DFT results

Task: estimate the DFT (r2SCAN) result for KLaZr2O6 in Pmm2.
Answer: formation energy per atom -3.54 eV/atom

Q: What does DFT (LDA) give for PbFeO2 in P4/mmm?
A: The formation energy per atom is -0.65 eV/atom.

Task: estimate the MACE-MPA-0 (machine-learned potential) result for nickel monoantimonide (NiSb) in Fm-3m.
Answer: formation energy per atom 0.01 eV/atom
Experiment gives NiSb (NiAs type, P63/mmc) a formation enthalpy of -66.2 kJ/mol (298 K).

Q: What does MACE-MPA-0 (machine-learned potential) give for Pb3HfTi2O9 in Pmm2?
A: The formation energy per atom is -2.55 eV/atom.

Task: estimate the r²SCAN+D3(BJ) result for MgZnO2 in R3m (remark: doubtful: it includes the strain energy of another functional's geometry).
Answer: formation energy per atom -2.25 eV/atom

Task: estimate the PET-OMat-S (machine-learned potential) result for W3Nb4 in R3m.
Answer: formation energy per atom 0.34 eV/atom

Q: What does DFT-PBEsol give for In4AlN2As3 in C2?
A: The formation energy per atom is -0.18 eV/atom.

Task: estimate the DFT (LDA) result for CsNaGeAs2 in Ima2.
Answer: formation energy per atom -0.37 eV/atom

Q: What does DFT (LDA) give for Pb2SnGeF8 in P4mm (remark: doubtful: it includes the strain energy of another functional's geometry)?
A: The formation energy per atom is -2.53 eV/atom.

Q: What does DFT (r2SCAN) give for MgZn4S5 in R3m (remark: doubtful: it includes the strain energy of another functional's geometry)?
A: The formation energy per atom is -1.11 eV/atom.

Q: What does SevenNet-0 (machine-learned potential) give for SnSi4 in Cm?
A: The formation energy per atom is 0.08 eV/atom.

Task: estimate the optB88-vdW result for InGaSe2 in P-6m2.
Answer: formation energy per atom -0.57 eV/atom

Task: estimate the DFT-PBEsol result for RhO2 in I41/amd (remark: doubtful).
Answer: formation energy per atom -0.67 eV/atom
Experiment gives RhO2 (P42/mnm) a formation enthalpy of -244.9 kJ/mol (powder, 298.15 K, solid-state EMF cell).

Q: What does DFT-PBE give for TaNbNi6 in Pmm2?
A: The formation energy per atom is -0.34 eV/atom.

Task: estimate the DFT-PBE result for KLaSi4 in Pmmm.
Answer: formation energy per atom -0.21 eV/atom

Task: estimate the DFT-PBEsol result for Fe2Pt3Ni3 in P-4m2 (remark: doubtful: it includes the strain energy of another functional's geometry).
Answer: formation energy per atom -0.14 eV/atom

Task: estimate the r²SCAN+rVV10 result for IrPdNiSi6 in Imm2 (remark: doubtful: it includes the strain energy of another functional's geometry).
Answer: formation energy per atom -0.38 eV/atom

Q: What does PBE+U give for MgNi2F8 in I422?
A: The formation energy per atom is -2.28 eV/atom.

Q: What does DFT-PBEsol give for PbSi2C3 in P3m1 (remark: doubtful: it includes the strain energy of another functional's geometry)?
A: The formation energy per atom is 0.53 eV/atom.

Q: What does PET-MAD-S 1.6 (machine-learned potential) give for indium(II) telluride (InTe) in F-43m?
A: The formation energy per atom is -0.18 eV/atom.
In experiments on InTe (I4/mcm), the formation enthalpy is -17.2 kcal/mol (298 K).

Task: estimate the DFT (LDA) result for TaIrCoAl in P4mm.
Answer: formation energy per atom -0.61 eV/atom

Q: What does DFT (LDA) give for Al2Bi2Te3 in R-3m?
A: The formation energy per atom is -0.27 eV/atom.

Task: estimate the DFT-PBEsol result for a sheet of Bi4Sb2S9.
Answer: formation energy per atom -0.32 eV/atom

Task: estimate the DFT (LDA) result for BaCaTi2O6 in Pm (remark: doubtful: it includes the strain energy of another functional's geometry).
Answer: formation energy per atom -3.49 eV/atom